First-principles data

Formula & Space group & System & Functional & Remark & Result & lab value \\
\hline
monoclinic MoNb3S8 & Cm & (100) plane strained biaxially by -2.4% & PBE+D3(BJ) & - & unit cell dimension a 11.97 angstrom; cell length b 3.186 angstrom; c lattice constant 11.05 angstrom; crystal density 5.035 g cm⁻³; mean distance to the closest neighbouring atom 2.421 angstrom; minimum distance from Nb to its nearest neighbors 2.400 angstrom & - \\
hexagonal ordered Hg3P0.5As0.5 & P-6m2 & - & PBE+D3(BJ) & - & unit cell dimension a 5.984 angstrom; c lattice constant 5.738 angstrom; crystal density 12.22 g cm⁻³; mean distance to the closest neighbouring atom 2.972 angstrom; minimum distance from As to its nearest neighbors 2.992 angstrom; longest As bond length in the first coordination shell 3.343 angstrom & - \\
orthorhombic SnO & Cmce & - & r2SCAN+rVV10 & - & unit cell dimension a 4.523 angstrom; cell length b 5.148 angstrom; c lattice constant 12.11 angstrom; crystal density 6.348 g cm⁻³; mean distance to the closest neighbouring atom 2.142 angstrom & SnO (P4/nmm): density 6.45 g/cm³ (given as specific gravity) \\
orthorhombic ordered AgCl0.5Br0.5 & Amm2 & - & DFT-PBEsol & - & unit cell dimension a 3.828 angstrom; cell length b 3.751 angstrom; c lattice constant 11.79 angstrom; crystal density 6.497 g cm⁻³; mean distance to the closest neighbouring atom 2.742 angstrom & - \\
Co5Ag2Cu & P3m1 & - & DFT-PBEsol & - & unit cell dimension a 2.586 angstrom; c lattice constant 16.94 angstrom; crystal density 9.710 g cm⁻³; mean distance to the closest neighbouring atom 2.486 angstrom & - \\
CrFe3O6 & R3 & +1% biaxial strain in the (0001) plane & DFT-PBE & - & unit cell dimension a 5.067 angstrom; c lattice constant 13.69 angstrom; crystal density 5.164 g cm⁻³; mean distance to the closest neighbouring atom 1.945 angstrom; minimum distance from Cr to its nearest neighbors 1.942 angstrom; longest Cr bond length in the first coordination shell 2.011 angstrom & - \\
orthorhombic ordered BaZr0.5Ti0.5O3 & Amm2 & - & DFT (LDA) & - & unit cell dimension a 8.032 angstrom; cell length b 5.798 angstrom; c lattice constant 5.827 angstrom; crystal density 6.238 g cm⁻³; mean distance to the closest neighbouring atom 2.114 angstrom; minimum distance from O to its nearest neighbors 1.849 angstrom & - \\
orthorhombic ordered AlTa0.5Nb0.5O4 & C222 & under 3 GPa & DFT-PBE & - & unit cell dimension a 5.393 angstrom; cell length b 9.474 angstrom; c lattice constant 5.393 angstrom; crystal density 5.494 g cm⁻³; mean distance to the closest neighbouring atom 1.933 angstrom; average nearest-neighbor distance at the 4-coordinate Al site 1.928 angstrom & - \\
tetragonal PaYO4 & I4_1/amd & (001) plane strained biaxially by +4.5% & DFT (r2SCAN) & - & unit cell dimension a 5.609 angstrom; c lattice constant 10.49 angstrom; crystal density 7.727 g cm⁻³; mean distance to the closest neighbouring atom 2.346 angstrom; minimum distance from Pa to its nearest neighbors 2.330 angstrom; longest Pa bond length in the first coordination shell 2.330 angstrom & - \\
monoclinic MnNaF5 & C2/c & - & PBE+U & - & unit cell dimension a 8.984 angstrom; cell length b 6.585 angstrom; c lattice constant 7.469 angstrom; cell angle beta (conventional cell) 114.7 degrees & - \\
orthorhombic Cr3LiO8 & Pnnm & ε_[001] = +1%, uniaxial & DFT (r2SCAN) & not the ground state & unit cell dimension a 6.194 angstrom; cell length b 8.178 angstrom; c lattice constant 5.502 angstrom; crystal density 3.466 g cm⁻³; mean distance to the closest neighbouring atom 1.691 angstrom; minimum distance from Cr to its nearest neighbors 1.572 angstrom & - \\
AlZr2N MAX phase & - & (0001) plane strained biaxially by +0.8% & DFT-PBEsol & - & unit cell dimension a 3.248 angstrom; c lattice constant 14.24 angstrom; crystal density 5.703 g cm⁻³; mean distance to the closest neighbouring atom 2.435 angstrom; minimum distance from Zr to its nearest neighbors 2.256 angstrom; longest Zr bond length in the first coordination shell 2.256 angstrom & - \\
delafossite TaCuN2 & R-3m & (0001) plane strained biaxially by -1.2% & DFT (r2SCAN) & - & unit cell dimension a 3.105 angstrom; c lattice constant 17.54 angstrom; crystal density 9.271 g cm⁻³; mean distance to the closest neighbouring atom 1.911 angstrom; minimum distance from N to its nearest neighbors 1.851 angstrom; longest N bond length in the first coordination shell 1.851 angstrom & unstrained TaCuN2 (R-3m): a = 3.136, c = 17.438 Å (powder) \\
CsKCr4As4 & C2/m & at 3 GPa & DFT-PBE & - & unit cell dimension a 16.42 angstrom; cell length b 3.764 angstrom; c lattice constant 6.579 angstrom; crystal density 5.662 g cm⁻³; mean distance to the closest neighbouring atom 2.591 angstrom; minimum distance from As to its nearest neighbors 2.410 angstrom & - \\
K2TaNbO6 & Pm & -1.5% biaxial strain in the (001) plane & DFT-PBEsol & - & unit cell dimension a 3.944 angstrom; cell length b 3.916 angstrom; c lattice constant 8.139 angstrom; crystal density 5.919 g cm⁻³; mean distance to the closest neighbouring atom 2.084 angstrom; minimum distance from K to its nearest neighbors 2.733 angstrom & - \\
tetragonal TaAlBa2O6 & P4/mmm & (001) plane strained biaxially by -2% & DFT-PBEsol & - & unit cell dimension a 3.922 angstrom; c lattice constant 8.172 angstrom; crystal density 7.645 g cm⁻³; mean distance to the closest neighbouring atom 2.113 angstrom; minimum distance from Al to its nearest neighbors 1.961 angstrom; longest Al bond length in the first coordination shell 2.095 angstrom & - \\
monoclinic Pt3TeSe5 & Cm & (010) plane strained biaxially by +0.8% & PBE+D3(BJ) & - & unit cell dimension a 11.86 angstrom; cell length b 3.807 angstrom; c lattice constant 8.267 angstrom; crystal density 9.859 g cm⁻³; mean distance to the closest neighbouring atom 2.549 angstrom; minimum distance from Te to its nearest neighbors 2.639 angstrom & - \\
trigonal AlInNSb & P3m1 & - & DFT (r2SCAN) & - & unit cell dimension a 3.914 angstrom; c lattice constant 6.524 angstrom; crystal density 5.325 g cm⁻³; mean distance to the closest neighbouring atom 2.158 angstrom & - \\
rhombohedral ZnPb3S4 & R-3m & - & DFT-PBE & - & unit cell dimension a 4.075 angstrom; c lattice constant 40.42 angstrom; crystal density 6.985 g cm⁻³; mean distance to the closest neighbouring atom 2.859 angstrom & - \\
trigonal ordered Ge0.5Si0.5O2 & P321 & - & DFT (r2SCAN) & - & unit cell dimension a 5.105 angstrom; c lattice constant 8.888 angstrom; crystal density 2.727 g cm⁻³; mean distance to the closest neighbouring atom 1.659 angstrom; minimum distance from Ge to its nearest neighbors 1.717 angstrom; longest Ge bond length in the first coordination shell 1.743 angstrom & - \\
trigonal Y3C2Br & P-3m1 & - & DFT (LDA) & - & unit cell dimension a 3.617 angstrom; c lattice constant 9.788 angstrom; crystal density 5.551 g cm⁻³; mean distance to the closest neighbouring atom 2.520 angstrom; minimum distance from Br to its nearest neighbors 3.051 angstrom; longest Br bond length in the first coordination shell 3.051 angstrom & - \\
rhombohedral MoSeTe & R3m & - & PBE+D3(BJ) & - & unit cell dimension a 3.390 angstrom; c lattice constant 19.68 angstrom; crystal density 7.697 g cm⁻³; mean distance to the closest neighbouring atom 2.594 angstrom & - \\
Re3Mn3In2C2 & P4mm & -0.5% biaxial strain in the (110) plane & DFT-PBEsol & not the ground state & unit cell dimension a 4.038 angstrom; c lattice constant 7.955 angstrom; crystal density 12.51 g cm⁻³; mean distance to the closest neighbouring atom 2.134 angstrom; minimum distance from Mn to its nearest neighbors 1.870 angstrom; longest Mn bond length in the first coordination shell 2.020 angstrom & - \\
hexagonal-diamond Ge & P6_3/mmc & under 1.5 GPa & DFT-PBEsol & - & unit cell dimension a 3.969 angstrom; c lattice constant 6.533 angstrom; crystal density 5.412 g cm⁻³; mean distance to the closest neighbouring atom 2.434 angstrom; minimum distance from Ge to its nearest neighbors 2.434 angstrom; longest Ge bond length in the first coordination shell 2.446 angstrom & Ge (P63/mmc): a = 3.986, c = 6.577 Å (nanostructure, synchrotron X-ray diffraction); Ge (diamond cubic, Fd-3m) at ambient pressure: density 5.35 g/cm³ (given as specific gravity) \\
orthorhombic Ni4Sm2Ca2Si3 & Cmcm & - & DFT-PBE & - & unit cell dimension a 4.092 angstrom; cell length b 10.27 angstrom; c lattice constant 19.65 angstrom & - \\
orthorhombic NiPtCoFe & Pmmm & (010) plane strained biaxially by -1.2% & DFT-PBEsol & - & unit cell dimension a 3.541 angstrom; cell length b 3.659 angstrom; c lattice constant 3.641 angstrom; crystal density 12.98 g cm⁻³; mean distance to the closest neighbouring atom 2.539 angstrom; minimum distance from Co to its nearest neighbors 2.539 angstrom & - \\
trigonal Al5Y2BN8 & P3m1 & - & DFT-PBE & - & unit cell dimension a 3.241 angstrom; c lattice constant 20.84 angstrom; crystal density 3.815 g cm⁻³; mean distance to the closest neighbouring atom 1.885 angstrom; minimum distance from Y to its nearest neighbors 2.118 angstrom; longest Y bond length in the first coordination shell 2.346 angstrom & - \\
delta2-MoN & - & - & DFT (r2SCAN) & - & unit cell dimension a 2.853 angstrom; c lattice constant 5.675 angstrom; crystal density 9.125 g cm⁻³; mean distance to the closest neighbouring atom 2.174 angstrom & MoN (phase not stated): density 9180 kg/m³ \\
CrPb2O5 & C2/m & +0.8% uniaxial strain along [100] & DFT (r2SCAN) & - & unit cell dimension a 14.11 angstrom; cell length b 5.689 angstrom; c lattice constant 7.163 angstrom; crystal density 6.959 g cm⁻³; mean distance to the closest neighbouring atom 1.890 angstrom; minimum distance from Cr to its nearest neighbors 1.640 angstrom & CrPb2O5 (C2/m): a = 14.018, b = 5.683, c = 7.143 Å (powder X-ray and electron diffraction, on the paper's own axes); unstrained CrPb2O5 (phoenicochroite, C2/m): density 7.01 g/cm³ \\
HfZr3O8 & C222 & - & DFT (r2SCAN) & - & unit cell dimension a 5.665 angstrom; cell length b 10.65 angstrom; c lattice constant 5.665 angstrom; crystal density 5.637 g cm⁻³; mean distance to the closest neighbouring atom 2.065 angstrom & - \\
švenekite (CaH4As2O8) & - & - & DFT-PBE & - & unit cell dimension a 5.768 angstrom; cell length b 7.972 angstrom; c lattice constant 8.770 angstrom; crystal density 3.076 g cm⁻³; mean distance to the closest neighbouring atom 1.365 angstrom & a = 8.558, b = 7.697, c = 5.721 Å (single crystal, single-crystal diffraction, on the paper's own axes) \\
wurtzite CdS & P6_3mc & (11-20) plane strained biaxially by +1.2% & DFT-PBEsol & - & unit cell dimension a 4.154 angstrom; c lattice constant 6.801 angstrom; crystal density 4.783 g cm⁻³; mean distance to the closest neighbouring atom 2.532 angstrom; minimum distance from Cd to its nearest neighbors 2.532 angstrom; longest Cd bond length in the first coordination shell 2.542 angstrom & unstrained CdS (hexagonal, P63mc): a = 4.136, c = 6.714 Å (300 K), density 4.8 g/cm³ \\